Computed values

crystal; symmetry; theory; remark; incompressibility [GPa]; observed
trigonal CsLiZnTe2; P3m1; DFT (PBEsol); -; 25; -
orthorhombic FeSb2 (iron diantimonide); Pnnm; r2SCAN meta-GGA; -; 113; bulk modulus 84 GPa (orthorhombic marcasite-type, high-pressure compression experiment)
tetragonal Ru2HfSi; P4/mmm; DFT (PBEsol); -; 246; -
rhombohedral In5P2AsSb2; R3m; DFT (PBEsol); -; 52; -
Co2CrTe4; P-42m; rVV10; not the ground state; 26; -
orthorhombic EuMg2Au; Cmcm; r2SCAN meta-GGA; -; 45; -
monoclinic Pd3AlGa2O6; C2/m; MACE-MPA-0 (machine-learned potential); -; 109; -
MgTaIr2; P4/mmm; PET-OMAD-S (machine-learned potential); -; 172; -
orthorhombic TaVPt6; Cmmm; DFT (PBEsol); -; 285; -
trigonal Ti6CN5; P-31m; DFT (PBEsol); -; 288; -
Mg3NBi; Pm-3m; PET-OMAD-S (machine-learned potential); -; 76; -
BaMgPtGe2; I-4m2; PET-OMat-S (machine-learned potential); -; 61; -